Calculations on tetragonal perovskite barium titanate (+1% (110) biaxial strain) with DFT-PBEsol yield an energy difference ΔE with respect to the unstrained lattice of 1.913 meV per atom and an average in-plane stress (tensile positive) of 2.721 GPa. Calculations on WSiC$_{2}$ [P3m1, #156] with MACE-MPA-0 (machine-learned potential) yield a single-crystal elastic constant C11 of 251.5 GPa, a single-crystal elastic constant C12 of 247.3 GPa, a single-crystal elastic constant C13 of 134.4 GPa, a single-crystal elastic constant C33 of 411.8 GPa and a single-crystal elastic constant C44 of -1837 GPa. With DFT-PBE, we obtain for Al$_{10}$TiW [P312, #149] (uniaxial ε_[0001] = -3%, ε$_{⊥}$ = 0) (remark: doubtful) an electronic density of states near the Fermi level (within about 0.4 eV) of 0.464 states/eV per atom. With DFT (LDA), we obtain for Hg$_{2}$P$_{3}$Cl [C2/c, #15] (+0.8% uniaxial strain parallel to [100]) a computed band gap of 0.97 eV. With DFT (LDA), we obtain for nickel disilicide [Fm$\bar{3}$m, #225] (+3% uniaxial strain parallel to [001]) a lowest zone-centre optic mode frequency (negative when imaginary) of 304.9 1/cm. Calculations on C54 titanium disilicide with DFT-PBE yield an electronic density of states near the Fermi level (within about 0.2 eV) of 0.364 states/eV per atom. With rigid-ion Morse (force field), we obtain for hexagonal Gd2O3 [P-3m1] (+2.4% uniaxial strain along [0001], other dimensions held) an energy difference ΔE with respect to the unstrained lattice of 2.611 meV per atom and a σ (uniaxial, tension positive) of 2.285 GPa. Calculations on dihafnium nitride [P4$_{2}$/mnm, #136] (+3% uniaxial strain parallel to [001]) with WC yield an electronic density of states near the Fermi level (within about 0.2 eV) of 0.450 states/eV per atom. Measurements on PbSnO3 (Fd-3m) find a band gap of 2.8 eV (powder, UV-vis diffuse reflectance). With GW (G0W0@LDA), we obtain for cubic perovskite lead metastannate a computed band gap of 2.44 eV. Calculations on rock-salt yttrium monoselenide (+1.2% (001) biaxial strain) with MACE-MPA-0 (machine-learned potential) (remark: without LO-TO splitting) yield an ω$_{max}$(Γ) of 173 1/cm. With r2SCAN+rVV10, we obtain for HfPtS4 [C2/m] a computed min. direct gap of 0.950 eV. With DFT-PBEsol, we obtain for PbZrBa$_{2}$O$_{6}$ [P4/mmm, #123] a volume per atom of 15.3 Å3/atom. As measured, NaBr (Fm-3m) has a static permittivity of 6.38. Calculations on rock-salt sodium bromide [Fm$\bar{3}$m, #225] with DFT-PBE yield a low-frequency dielectric constant of 7.0. With DFT-PBE, we obtain for GaCd$_{4}$Ni$_{5}$ [P4/m, #83] a volume per atom of 14.8 Å3/atom. Calculations on ordered SrAuSi$_{0.5}$Ge$_{0.5}$ [Pmm2, #25] with DFT-PBEsol yield an E$_{f}$ of -0.68 eV per atom. With DFT-r2SCAN, we obtain for W$_{2}$CrCN$_{2}$ [Amm2, #38] an E$_{f}$ of -0.32 eV per atom. With DFT-PBE, we obtain for CrFeCN [P3m1] (-0.8% biaxial strain in the (0001) plane) an electronic density of states near the Fermi level (within about 0.2 eV) of 0.675 states/eV per atom, an average Fermi velocity of 2.365 10⁵ m/s, a spin polarisation near the Fermi level of -18.96 %, a largest local magnetic moment (spin contribution) of 1.276 μ_B and an energy difference ΔE with respect to the unstrained lattice of 1.630 meV per atom. With r2SCAN+rVV10, we obtain for NdVO3 [Pm-3m] (at 1.5 GPa) a magnetic moment per atom of 1.00 μB/atom. With DFT-PBE, we obtain for Ga$_{2}$FeLaO$_{6}$ [I$\bar{4}$2m, #121] an average electron effective mass of 1.72 m_e. Calculations on HfGeO4 [I-4m2] with DFT-PBE yield a directional harmonic mean hole mass ⟨1/m$_{h}$*⟩⁻¹ of 4.137 m_e, a Voigt–Reuss–Hill shear modulus of 59.50 GPa, a Hill Young's modulus E$_{H}$ of 160.4 GPa, a single-crystal elastic constant C11 of 308.6 GPa and a single-crystal elastic constant C12 of 94.71 GPa. With DFT-PBE, we obtain for Al$_{4}$GeO$_{8}$ [C2/m, #12] a directional harmonic mean hole mass ⟨1/m$_{h}$*⟩⁻¹ of 4.812 m_e. With PBE+D3(BJ), we obtain for Sn$_{3}$TiS$_{4}$Se$_{4}$ [P3m1, #156] (-2% uniaxial strain parallel to [0001]) a ⟨ε$_{⊥}$⟩ of 0.213 %. Calculations on InGaAlP3 [P63mc] with DFT-PBEsol yield a lowest zone-centre optic mode frequency (negative when imaginary) of 37.97 1/cm. Calculations on a two-dimensional structure of WNbS$_{2}$Se$_{2}$ (uniaxial ε = +0.5% along the shortest lattice translation) with GFN1-xTB (tight binding) yield an electronic density of states near the Fermi level (within about 0.2 eV) of 0.753 states/eV per atom, an energy difference ΔE with respect to the unstrained lattice of 0.219 meV per atom and a σ$_{2D}$ (uniaxial, tensile positive) of 0.351 N/m. Calculations on RhCuAl [Fmmm] with DFT-PBEsol yield a computed band gap of 0.00 eV. Measurements on V2O5 (Pmmn) find a volume of 12.91 Å³/atom (diffraction). Calculations on vanadium pentoxide [P$\bar{1}$, #2] with r2SCAN+D3(BJ)-ATM yield a volume per atom of 12.8 Å3/atom. Calculations on MoTi2Al [Fm-3m] with DFT-PBEsol yield an electronic density of states near the Fermi level (within about 0.2 eV) of 0.718 states/eV per atom and an average Fermi velocity of 3.120 10⁵ m/s. Calculations on Pb3SnTi2O9 [P4/mmm] with DFT-PBEsol yield a volume per atom of 12.5 Å3/atom. Experiment gives SiC (P63mc) a hole mass of 1 m_e (4H, density-of-states). With PBEsol+D3, we obtain for 4H-SiC [P63mc] a directional harmonic mean hole mass ⟨1/m$_{h}$*⟩⁻¹ of 0.623 m_e. Experimentally, unstrained ScFe2 (P63/mmc) has a net moment of 0.967 μB/atom (at 4.2 K, by magnetometry). Calculations on C14 ScFe2 [P63/mmc] (-1% biaxial strain in the (0001) plane) with DFT (LDA) yield a magnetic moment per atom of 0.63 μB/atom. With GW (G0W0@PBE), we obtain for Hf3S4Se2 [P3m1] a computed band gap of 1.24 eV. With PET-OMat-S (machine-learned potential), we obtain for AlCu [R-3m] (-1.2% uniaxial strain along [0001]) an energy difference ΔE with respect to the unstrained lattice of 1.641 meV per atom and a σ (uniaxial, tension positive) of -3.265 GPa.